DFT results

With r²SCAN, we obtain for tetragonal Pd₂Ge (I4/mmm) a product of λ and the phonons' mean square energy of 61.1 meV² and a logarithmic mean energy of the phonons that couple in r2SCAN, with any correction for spin-orbit coupling of 11.6 meV.
Calculations on tetragonal Cu₂BeSiS₄ (I4̄2m) with r²SCAN yield a net moment of 0.00 μB per atom.
Calculations on xenotime-type ScAsO₄ with r²SCAN yield a change of the gap with temperature near 300 K at a fixed lattice, with r2SCAN's phonons of -0.866 meV/K.
With r²SCAN, we obtain for a tetragonal Fe₃Co(1 1 2) slab (P4/mmm) a work function of 4.23 eV.
With Boltzmann equation in r²SCAN, we obtain for chalcopyrite CdGeP2 (I-42d) a share of the lattice thermal conductivity that is tunnelling between modes at 300 K by the Boltzmann equation in r2SCAN of 0.96 %, a ratio of the best direction's lattice thermal conductivity to the worst's at 300 K by the Boltzmann equation in r2SCAN of 1.00, a lattice thermal conductivity in its worst direction at 300 K by the Boltzmann equation in r2SCAN of 14.02 W/(m K), a mean width of the phonons, as a share of their frequency, at 300 K by the Boltzmann equation in r2SCAN of 0.68 % and a mean lattice thermal conductivity in r2SCAN at 300 K of 14.1 W/(m K). Experimentally, it has a thermal conductivity of 11 W/(m K) (298 K).
With G0W0 from r²SCAN, we obtain for orthorhombic MoRu₂ (Cmcm) (start: r²SCAN) a lifetime of electrons at 2 eV by G0W0 of 7.6 fs, an inelastic mean free path of electrons at 2 eV by G0W0 of 2.86 nm, a lifetime of holes at 2 eV by G0W0 of 4.7 fs, an inelastic mean free path of holes at 2 eV by G0W0 of 1.4 nm and an inelastic mean free path of electrons at 5 eV by G0W0 of 1.7 nm.
With Meep, on r²SCAN+U, we obtain for γ-Fe₂WO₆ (gap: own, wavelength: 365, period: 100, width: 30, height: 150) a wire-grid extinction ratio at 365 nm of 16.1 dB and a wire-grid transmittance at 365 nm of 74 %.
Calculations on hexagonal Pd₂InTe (P6̄m2) with r²SCAN yield an energy of formation of -0.46 eV per atom.
Calculations on Ga2SiS (P-4m2) with r²SCAN+rVV10 yield a shear modulus of 42 GPa and a Young's modulus of 106 GPa.
With r²SCAN, we obtain for rhombohedral Y₃Zr₅O₃N₄ (R3m) an energy of formation of -2.16 eV per atom.
Calculations on Y12Co6Bi (Im-3) with r²SCAN yield a density of 5.82 g/cm³, an energy above competing phases of 13 meV/atom, a cohesive energy of 4.41 eV/atom and a states at Fermi level of 0.53 per eV per atom.
Calculations on tetragonal LiCa₂FeN₂ (P4₂/mnm) (temperature: 300, mass of: Li, mass: 100.0) with Boltzmann equation in the hybrid HSE06, with Li's mass set to 100 yield a mean width of the phonons, as a share of their frequency, at 300 K by the Boltzmann equation in HSE06, with one element's mass changed of 1.67 %, a share of the lattice thermal conductivity that is tunnelling between modes at 300 K by the Boltzmann equation in HSE06, with one element's mass changed of 4.90 %, a share of the heat-carrying phonons' scattering that is by four-phonon collisions at 300 K by the Boltzmann equation in HSE06, with one element's mass changed of 7.1 % and a free path beyond which half of the heat is carried at 300 K by the Boltzmann equation in HSE06, with one element's mass changed of 12.2 nm.
With r²SCAN, we obtain for a spinel MgCo₂O₄(1 0 0) slab (spin-restricted) (remark: may be polar) a surface energy of 2.18 J/m².
Calculations on trigonal Ba₂IrAu (P3̄m1) with G0W0 from r²SCAN yield a lifetime of electrons at 2 eV by G0W0 of 4.5 fs, an inelastic mean free path of electrons at 2 eV by G0W0 of 1.4 nm, an inelastic mean free path of electrons at 5 eV by G0W0 of 0.7 nm, a lifetime of holes at 2 eV by G0W0 of 4.3 fs and an inelastic mean free path of holes at 2 eV by G0W0 of 0.7 nm.
Calculations on tetragonal MnFeCo₂ (P4/mmm) with r²SCAN+DMFT at 600 K with a fixed double counting yield a daylight transmittance of a metal's 10 nm film by DMFT of 18 %, a paramagnet's gap in DMFT's optics of 0.0 eV, a weight of the conductivity under 0.5 eV by DMFT, as a share of the bands' of 47 %, an absorption coefficient at 5000 nm by DMFT of 31.9 per μm, a reflectance at 5000 nm by DMFT of 85 % and a solar absorptance of a flat surface by DMFT of 29.8 %.
With r²SCAN, we obtain for monoclinic La₄Mg₃Co₂ (P2/m) a width of the hyperbolic range of photon energy of 0.00 eV, a chroma C* of 2, a lightness L* of 79.4, a redness a* of 0.00, a yellowness b* of 2 and a least plasma energy over polarisations of 1.67 eV.
Calculations on HgAuSeF (Pmma) with r²SCAN yield a volume of 21.2 Å³ per atom.
With r²SCAN, we obtain for a B2 RhGa(2 1 0) slab (Pm3̄m) a surface energy of 1.52 J/m².
Calculations on a triclinic Sc₂Si₂O₇(0 0 1) slab (P1̄) with r²SCAN yield a surface energy of 0.74 J/m².
Calculations on rhombohedral KZn₄Sb₃O₁₂ (R3) with HSE yield a volume of 12.6 Å³ per atom. Measurements on it find a volume of 12.44 Å³/atom (293 K, diffraction).
Calculations on a rhombohedral TlZnGaO₄(112̄0) slab (R3m) with r²SCAN yield an ionization potential of 6.06 eV.
With r²SCAN+rVV10, we obtain for orthorhombic ZnBe₂Te₃ (Imm2) a density of 5.34 g/cm³, an energy above competing phases of 9 meV/atom and a cohesive energy of 3.30 eV/atom.
Calculations on Zn2Sn3O8 (C2/m) (temperature: 300) with HSE yield a lattice thermal conductivity along c at 300 K by the Boltzmann equation in HSE06 of 24.34 W/(m K).
Calculations on orthorhombic Ba₂Sn₂Bi (Immm) with r²SCAN+rVV10 yield a ratio of the second-greatest to the greatest of the three principal plasma energies of 0.71, a share of sunlight that a flat surface absorbs of 48 %, a transmittance of daylight through a film 10 nm thick of 34 %, a plasmonic quality −ε1/ε2 at 1550 nm of 0.00, a reflectance at 1550 nm of 52 % and a contrast of the reflectance between polarisations at 1550 nm of 37 points.